* trigonal ScInAlN3 in P3m1, #156, -0.75% biaxial strain in the (10-10) plane: PBE (remark: doubtful) CBM effective mass 0.53 mₑ
* rhombohedral Mo6SbS8 in R-3, #148, +4.5% biaxial strain in the (0001) plane: r2SCAN average volume per atom 19.8 Å3/atom
* monoclinic Hf2CoPtSi4 in Pm, #6: PBE calculated energy band gap 0.00 eV
* monoclinic SnGe6Si in Cm, #8, -1.5% biaxial strain in the (001) plane: PET-OMAD-S (machine-learned potential) strain energy per atom 3.966 meV per atom, average in-plane normal stress (+ tensile, − compressive) -1.811 GPa
* monoclinic B4As3Sb in Cm, #8, -2% biaxial strain in the (001) plane: PBEsol lowest ω_opt(Γ) (< 0 if imaginary) 110.4 cm-1
* Fe3Co2Mn in P-3m1, +0.5% biaxial strain in the (0001) plane: PBEsol relative change in the (0001) interplanar spacing -0.316 %
* ZrMnCoAl in F-43m: SevenNet-0 (machine-learned potential) longitudinal wave velocity of the polycrystalline aggregate 5.076 km s⁻¹, polycrystalline transverse sound velocity 2.091 km s⁻¹, Debye temperature from elastic constants 290.1 K
* 4H-PbI2 in P63mc: HSEsol calculated smallest direct gap 2.852 eV; vs observed: PbI2 (P63mc): optical gap = 2.55 eV (nanostructure, 4 nm, 4 K, exciton photoluminescence peak wavelength)
* trigonal TiNb2S4Se2 in P-3m1, #164: optB88-vdW density of states within about 0.2 eV of the Fermi energy 0.498 states/eV per atom
* cubic hafnium monoboride in Fm-3m, #225, on the lattice of HfC: PET-OMat-S (machine-learned potential) Voigt–Reuss–Hill shear modulus 136.6 GPa, Young's modulus (Voigt–Reuss–Hill average) 350.7 GPa, elastic constant C11 600.9 GPa, elastic constant C12 104.5 GPa, elastic constant C44 89.53 GPa, ν (Hill average) 0.283
* C15 NbCr2 in Fd-3m, #227: LDA (VWN) density of states within about 0.2 eV of the Fermi energy 1.137 states/eV per atom
* trigonal SiSn in P3m1, #156, +2% biaxial strain in the (11-20) plane, other dimensions held: MACE-MPA-0 (machine-learned potential) strain energy per atom 9.036 meV per atom, average in-plane normal stress (+ tensile, − compressive) 2.517 GPa